{"compound": "monoclinic AuHgPbP2", "space_group": "No. 8", "method": "DFT (PBEsol)", "average volume per atom [Å³/atom]": 21.9}
{"compound": "zincblende tin carbide", "space_group": "No. 216", "method": "MACE-MPA-0 (machine-learned potential)", "empirically predicted hardness HV [GPa]": 7.292, "isotropic aggregate VP [km s⁻¹]": 5.420, "transverse elastic wave velocity in the polycrystal [km s⁻¹]": 2.674, "Debye temperature ΘD from the average sound velocity [K]": 354.2}
{"compound": "hcp Zn", "space_group": "P63/mmc", "system": "at 5 GPa", "method": "DFT (PBEsol)", "average volume per atom [Å³/atom]": 13.6, "experiment": "Zn (P63/mmc) at ambient pressure: volume 15.21 Å³/atom (diffraction)"}
{"compound": "hexagonal NaHgSb", "space_group": "No. 194", "method": "PET-MAD-S 1.6+D3(BJ) (machine-learned potential)", "Hill-averaged shear modulus GH [GPa]": 14.25, "E_Hill [GPa]": 37.18, "elastic constant C11 [GPa]": 90.81, "elastic constant C12 [GPa]": 52.51, "elastic constant C13 [GPa]": 8.52, "elastic constant C33 [GPa]": 29.71}
{"compound": "tetragonal HfZr3N4", "space_group": "No. 123", "method": "SevenNet-l3i5 (machine-learned potential)", "average volume per atom [Å³/atom]": 12.1}
{"compound": "rhombohedral GaAl4Sb5", "space_group": "No. 160", "system": "-0.75% (0001) biaxial strain", "method": "DFT (LDA)", "electron effective mass m* [m₀]": 0.08}
{"compound": "orthorhombic Fe7NiB4", "space_group": "No. 38", "system": "at p = 10 GPa", "method": "DFT (PBE)", "longest Fe bond length in the first coordination shell [Å]": 2.660, "change in cell volume [%]": -3.932}
{"compound": "rhombohedral TiRuO3", "space_group": "No. 161", "method": "GW (G0W0@PBE)", "calculated Eg^dir [eV]": 1.033}
{"compound": "trigonal V3S4Se2", "space_group": "No. 164", "system": "+0.5% [11-20] uniaxial strain", "method": "PBE+D3(BJ)", "remark": "doubtful", "DOS within ~0.2 eV of EF [states/eV per atom]": 0.654}
{"compound": "rhombohedral Fe2S3 (iron(III) sulfide)", "space_group": "No. 167", "system": "+3% [0001] uniaxial strain, lateral dimensions fixed", "method": "DFT (PBE)", "remark": "doubtful", "DOS within ~0.2 eV of EF [states/eV per atom]": 0.639}
{"compound": "Pb2SeTe", "space_group": "P4mm", "system": "+1% uniaxial strain along [001]", "method": "DFT (PBEsol)", "average volume per atom [Å³/atom]": 31.5}
{"compound": "orthorhombic GaAl5As6", "space_group": "No. 25", "system": "-1% [010] uniaxial strain", "method": "DFT (PBEsol)", "remark": "doubtful", "electron effective mass m* [m₀]": 0.32}
{"compound": "tetragonal HfZrGe2O8", "space_group": "No. 119", "system": "-3% (001) biaxial strain", "method": "DFT (PBE)", "calculated Eg^dir [eV]": 4.316}
{"compound": "monoclinic CuBiV2O7", "space_group": "No. 5", "method": "DFT (PBEsol)", "average distance from the Cu site to its 4 nearest neighbors [Å]": 2.061}
{"compound": "orthorhombic GeSi7", "space_group": "No. 25", "method": "DFT (PBEsol)", "longest Si bond length in the first coordination shell [Å]": 2.396}
{"compound": "trigonal Al2AsSb", "space_group": "No. 156", "method": "DFT (PBEsol)", "Hill-averaged shear modulus GH [GPa]": 31.95, "E_Hill [GPa]": 81.54, "elastic constant C11 [GPa]": 107.0, "elastic constant C12 [GPa]": 41.23, "elastic constant C13 [GPa]": 30.99}
{"compound": "orthorhombic Pd3Ag3Sn2", "space_group": "No. 25", "system": "-1.6% (100) biaxial strain", "method": "DFT (r2SCAN)", "average volume per atom [Å³/atom]": 17.0}
{"compound": "tetragonal RbLaIrO4", "space_group": "No. 107", "system": "-1% (100) biaxial strain", "method": "MACE-MPA-0 (machine-learned potential)", "energy difference ΔE with respect to the unstrained lattice [meV/atom]": 2.173, "average in-plane stress (tensile positive) [GPa]": -2.416}
{"compound": "orthorhombic YTaO4 (yttrium tantalate)", "space_group": "No. 65", "method": "DFT (PBE)", "remark": "without LO-TO splitting", "highest optical phonon frequency at Γ [cm^-1]": 782, "experiment": "YTaO4 (C2/c): highest zone-centre phonon 825 cm⁻¹ (powder, Raman at room temperature)"}
{"compound": "orthorhombic Ge2N2O", "space_group": "No. 36", "system": "-3% (010) biaxial strain", "method": "AM05", "remark": "doubtful", "directionally averaged hole effective mass (harmonic mean) [m₀]": 1.496}
{"compound": "trigonal Cu2PBr", "space_group": "No. 156", "method": "PBE+D3(BJ)", "density ρ [g/cm³]": 5.306, "mean nearest-neighbour (NN) spacing [Å]": 2.330, "lattice parameter a [Å]": 3.822, "c-axis length [Å]": 17.66, "d_avg (P site to first-shell neighbours) [Å]": 2.221}
{"compound": "tetragonal GeGa2Te4", "space_group": "No. 119", "method": "DFT (LDA)", "DOS within ~0.2 eV of EF [states/eV per atom]": 0.558}
{"compound": "zincblende gallium phosphide", "space_group": "No. 216", "method": "LAK", "average volume per atom [Å³/atom]": 21.0, "experiment": "volume 20.24 Å³/atom (diffraction)"}
{"compound": "tetragonal Cd4SnSiO8", "space_group": "No. 82", "system": "-0.75% [001] uniaxial strain", "method": "DFT (PBEsol)", "⟨ε⊥⟩ [%]": 0.301}